First-principles data

* CoNi [R-3m]: r2SCAN local magnetic moment on Co 1.93 Bohr magnetons, local magnetic moment on Ni 0.78 Bohr magnetons; vs measured: CoNi (alloy, Fm-3m): ordered moment = 1.8 μB (for Co, neutron diffuse scattering); CoNi (Fm-3m): ordered moment = 0.6 μB (for Ni, neutron diffraction)
* rhombohedral Ag6NiF12 [R-3]: r²SCAN+U local magnetic moment on Ag 0.40 Bohr magnetons, local magnetic moment on Ni -1.62 Bohr magnetons
* VCr4Al [P4/mmm]: r2SCAN local magnetic moment on V 1.53 Bohr magnetons, local magnetic moment on Al -0.07 Bohr magnetons
* orthorhombic NbV2Ge6 [C222]: r2SCAN local magnetic moment on V 0.51 Bohr magnetons
* monoclinic GdAu2(SO4)4 [C2/m]: r2SCAN local magnetic moment on Gd 6.91 Bohr magnetons
* C32H20Cu2Mo4N4O17 [P-1]: r²SCAN+rVV10 local magnetic moment on Cu 0.66 Bohr magnetons
* K3Sc3PaS8 [R-3m]: r²SCAN+rVV10 local magnetic moment on Pa 0.85 Bohr magnetons
* Ca8CdTl2 [C2/m]: r2SCAN local magnetic moment on Cd -0.06 Bohr magnetons